First-principles data

## ZnLi2GeO4 (space group Pmn2_1)
r²SCAN results
r2SCAN gap without SOC: 3.83 eV

## BaNb2O11P2 (space group R-3c)
r²SCAN results
r2SCAN gap without SOC: 3.12 eV
experiment: BaNb2O11P2 (R-3m): band gap 3.55 eV (powder, UV/Vis spectroscopy)

## NbLa3O7 (space group C222_1)
r²SCAN results
r2SCAN gap without SOC: 3.50 eV
experiment: NbLa3O7 (phase not stated): band gap 3.9 eV (powder)

## AgI2 (space group P-1)
r²SCAN results
r2SCAN gap without SOC: 1.01 eV

## BaBe2BO3F3 (space group P6_3)
r²SCAN results
r2SCAN gap without SOC: 7.03 eV

## Cs2Zn5(HPO4)6·4H2O (space group P-1)
r²SCAN results
r2SCAN gap without SOC: 5.09 eV

## YF3 (space group P-3c1)
r²SCAN results
r2SCAN gap without SOC: 8.45 eV

## Cs2SbF5 (space group Cmcm)
r²SCAN results
r2SCAN gap without SOC: 5.39 eV